Compound & Space group & Functional & Result & experiment \\
\hline
kesterite Ag2ZnGeS4 & I-4 & HSE06 & theoretical energy gap 2.19 eV & Ag2ZnGeS4 (tetragonal, I-42m): band gap = 2.5 eV \\
AuAsS & No. 11 & r2SCAN+rVV10 & cell volume per atom 22.3 A^3/atom & - \\
BaSn$_{3}$ & No. 194 & r2SCAN, harmonic & one-dimensional root-mean-square displacement of tin at 298 K from r2SCAN 0.1246 angstrom & - \\
Li2PbSiS4 & I-42m & r2SCAN & density ρ 3.84 g cm⁻³; energy relative to competing phases -6 meV/atom; cohesive energy E$_{c}$ 3.90 eV per atom & - \\
ordered Mg$_{0.4}$Cd$_{0.2}$Zn$_{0.4}$Te & No. 119 & strained cells' stresses (r2SCAN+rVV10) & P-wave modulus (AMSET input) 66 GPa & - \\
Sr$_{3}$Fe$_{2}$MoO$_{9}$ & No. 12 & r2SCAN & cell volume per atom 12.2 A^3/atom & - \\
Y2Ni & C2/m & r2SCAN & E$_{form}$ -0.25 eV per atom & - \\
AgInS2 & P-4m2 & HSE06 & cell volume per atom 24.7 A^3/atom & AgInS2 (R-3m): volume = 19.76 Å³/atom (diffraction) \\